{"compound": "rhombohedral MoV₃Nb₂", "space_group": "R3̄m", "method": "DFT (PBEsol)", "atomic volume [Å³/atom]": 15.2}
{"compound": "trigonal Al₅GaP₅As", "space_group": "P3m1", "method": "GFN1-xTB (tight binding)", "atomic volume [Å³/atom]": 21.6}
{"compound": "orthorhombic MgLa₂N₃", "space_group": "Immm", "method": "DFT (PBEsol)", "atomic volume [Å³/atom]": 15.6}
{"compound": "Sc4AgMg2In", "space_group": "R-3m", "method": "DFT (r2SCAN)", "atomic volume [Å³/atom]": 21.9}
{"compound": "tetragonal Hg₂Cu₉Ge", "space_group": "P4/mmm", "method": "MACE-MPA-0 (machine-learned potential)", "atomic volume [Å³/atom]": 13.8}
{"compound": "triclinic C₆H₂₂F₄N₂Sn", "space_group": "P1̄", "method": "PET-MAD-S 1.6+D3(BJ) (machine-learned potential)", "atomic volume [Å³/atom]": 8.5}
{"compound": "monoclinic TaCsCl₆", "space_group": "C2/m", "method": "hybrid DFT (HSE06)", "atomic volume [Å³/atom]": 36.0}
{"compound": "orthorhombic Bi₃Sc₄Se", "space_group": "Cmmm", "method": "PET-OMAD-S (machine-learned potential)", "atomic volume [Å³/atom]": 24.6}
{"compound": "cubic AsS", "space_group": "Fm3̄m", "method": "r²SCAN+D3(BJ)", "atomic volume [Å³/atom]": 18.5, "experiment": "AsS (P21/c): volume 24.90 Å³/atom (diffraction)"}
{"compound": "monoclinic MoSbO₅", "space_group": "C2/c", "system": "at 4 gigapascals", "method": "DFT (PBEsol)", "atomic volume [Å³/atom]": 11.9}
{"compound": "MnP-type PdSi", "system": "uniaxial strain ε = +2.25% along [010]", "method": "DFT (PBEsol)", "atomic volume [Å³/atom]": 14.6, "experiment": "unstrained PdSi (Pnma): volume 14.65 Å³/atom (diffraction)"}
{"compound": "rhombohedral C₅N₄", "space_group": "R3c", "method": "HSE06+D3", "atomic volume [Å³/atom]": 15.0}
{"compound": "NbRh5", "space_group": "Cmmm", "method": "MACE-MPA-0 (machine-learned potential)", "atomic volume [Å³/atom]": 14.7}
{"compound": "orthorhombic Cu₅Ru", "space_group": "Cmmm", "system": "at 5 gigapascals", "method": "AM05", "atomic volume [Å³/atom]": 11.4}
{"compound": "triclinic AlTeF", "space_group": "P1̄", "method": "r²SCAN+D3(BJ)", "atomic volume [Å³/atom]": 22.7}
{"compound": "tetragonal Al₂Sr₃O₆", "space_group": "I4/mmm", "system": "+2.4% (100) biaxial strain", "method": "SevenNet-0 (machine-learned potential)", "atomic volume [Å³/atom]": 13.6}
{"compound": "Ti3Ga4", "space_group": "Immm", "system": "+2% uniaxial strain along [100]", "method": "DFT (r2SCAN)", "atomic volume [Å³/atom]": 15.9}
{"compound": "Mg2HfPb", "space_group": "P4/mmm", "method": "DFT (r2SCAN)", "atomic volume [Å³/atom]": 21.7}
{"compound": "tetragonal Ag₃CoSc₄", "space_group": "P4/mmm", "system": "uniaxial strain ε = +1.2% along [001]", "method": "PET-OMat-S (machine-learned potential)", "atomic volume [Å³/atom]": 19.1}
{"compound": "hexagonal WS₂", "space_group": "P6̄m2", "system": "+0.75% (0001) biaxial strain", "method": "CHGNet 0.3.0+D3(BJ) (machine-learned potential)", "atomic volume [Å³/atom]": 18.1, "experiment": "unstrained WS2 (R3m): volume 17.74 Å³/atom (diffraction)"}
{"compound": "hexagonal ZnCaSSe", "space_group": "P6₃mc", "method": "DFT (PBEsol)", "atomic volume [Å³/atom]": 26.3}
{"compound": "trigonal Mo₃HfSe₂Te₆", "space_group": "P3m1", "method": "rev-vdW-DF2", "atomic volume [Å³/atom]": 25.1}
{"compound": "YRhC", "space_group": "P42/mmc", "method": "DFT (r2SCAN)", "atomic volume [Å³/atom]": 16.5}
{"compound": "triclinic C₁₈H₁₀Cl₂O₂S₂", "space_group": "P1̄", "system": "at 2 gigapascals", "method": "HSE06+D3", "atomic volume [Å³/atom]": 10.2, "experiment": "C18H10Cl2O2S2 (P-1) at ambient pressure: volume 11.20 Å³/atom (130 K, diffraction)"}